Compound, Space group, Case, lab value, Functional, Result
rock salt sodium bromide, -, "Pb incorporated on the Na sublattice (Pb_Na), 1 in 16", -, PBEsol, net spin moment of the cell 0.921 μB; largest spin moment on one atom 0.241 μB
orthorhombic tridymite (silica), "C222_1, #20", -, volume 15.08 Å³/atom (diffraction), BKS (force field), volume 14.8 Å³ per atom
NiCuAl intermetallic, "Imm2, #44", "(110)-oriented surface, 10.5 Å film", -, PBE, work function 4.77 eV
TiMo4, I4/m, "(110) surface, 10.0 Å film", -, PBE, surface energy 3.12 J/m²